When moncheite (PtTe2) is calculated with PET-OMat-S (machine-learned potential), the volume is 26.1 Å³ per atom. Experiment gives it a volume of 24.43 Å³/atom (diffraction).
We ran MACE-MPA-0 (machine-learned potential) on AlGaInO6Sc in Cm and found that its volume is 12.2 Å³ per atom.
When CoFeNi in P3m1 is calculated with PET-OMat-S (machine-learned potential), the volume is 11.1 Å³ per atom.
When C3Hf2Ti in Immm is calculated with GGA-PBEsol, the volume is 11.5 Å³ per atom.
When HfO8SnZr2 in P-1 is calculated with GGA-PBE, the volume is 13.0 Å³ per atom.
We ran r²SCAN on Cl2Li5N in R-3m and found that its volume is 13.5 Å³ per atom.
We ran PET-OMat-S (machine-learned potential) on LaIr3 in R-3m and found that its volume is 18.8 Å³ per atom.
When AsIn3P2 in Imm2 is calculated with GFN1-xTB (tight binding), the volume is 27.0 Å³ per atom.
When In2Te3 in Imm2 is calculated with PET-OMAD-S (machine-learned potential), the volume is 34.7 Å³ per atom. Experimentally, In2Te3 (F-43m) has a volume of 35.18 Å³/atom (diffraction).
When rock salt CSc is calculated with optB88-vdW, the volume is 12.8 Å³ per atom.
We ran GGA-PBEsol on Cs2GeI6 in Fm-3m and found that its volume is 40.3 Å³ per atom.
We ran SevenNet-0 (machine-learned potential) on AgCuGa4Li2S8 in Amm2 and found that its volume is 20.3 Å³ per atom.
We ran r2SCAN+rVV10 on ordered W0.5Mo0.5Se0.5Te1.5 in P3m1 and found that its volume is 24.4 Å³ per atom.
We ran r2SCAN+rVV10 on GeSb2Te4 in R3m and found that its volume is 31.3 Å³ per atom.
We ran SevenNet-l3i5 (machine-learned potential) on C2GaV in P3m1 and found that its volume is 11.7 Å³ per atom.
When AlB2N2P in Imm2 is calculated with GGA-PBEsol, the volume is 13.1 Å³ per atom.
We ran GGA-PBE on SSc in Immm and found that its volume is 17.6 Å³ per atom. When SSc (Fm-3m) is measured, the volume is 17.23 Å³/atom (diffraction).
We ran r²SCAN on Ca2Ga3Ge3H3Sr in R3 and found that its volume is 18.0 Å³ per atom.
When ordered Sn0.5Ge0.5 in Pmma is calculated with MACE-MPA-0 (machine-learned potential), the volume is 29.3 Å³ per atom.
We ran PET-MAD-S 1.6 (machine-learned potential) on KNaAu4 in P63mc and found that its volume is 21.7 Å³ per atom.
When ordered Sr3Al0.5Ga0.5N3 in P-6 is calculated with PBE+D3(BJ), the volume is 19.0 Å³ per atom.
We ran EAM (force field) on Fe2Ni3 in Immm and found that its volume is 11.2 Å³ per atom.
We ran PET-OMat-S (machine-learned potential) on ordered In0.5Ga0.5P0.5As0.5 in R3m and found that its volume is 25.2 Å³ per atom.
We ran PBE+D3(BJ) on Ga3PSb2 in Imm2 and found that its volume is 25.6 Å³ per atom.
We ran PET-OMat-S (machine-learned potential) on BCo2 in I4/mcm and found that its volume is 8.7 Å³ per atom. Experimentally, it has a volume of 8.85 Å³/atom (diffraction).
We ran r²SCAN on C6Si2TiW3 in P31m and found that its volume is 12.1 Å³ per atom.
We ran GGA-PBEsol on SnO2 in P3121 and found that its volume is 16.4 Å³ per atom. In the lab, SnO2 (P42/mnm) shows a volume of 11.97 Å³/atom (diffraction).
We ran GGA-PBE on Al4As3O16P in I-4 and found that its volume is 16.7 Å³ per atom.
We ran GGA-PBEsol on InSn3 in I4/mmm and found that its volume is 26.3 Å³ per atom.
When VW2SiGe5 in Cm is calculated with MACE-MPA-0 (machine-learned potential), the volume is 14.9 Å³ per atom.
When Th2Cu in I4/mcm is calculated with GGA-PBEsol, the volume is 24.4 Å³ per atom. In experiments on it, the volume is 26.00 Å³/atom (diffraction).
We ran GGA-PBE on AlAs4Ga5Sb2 in P1 and found that its volume is 25.6 Å³ per atom.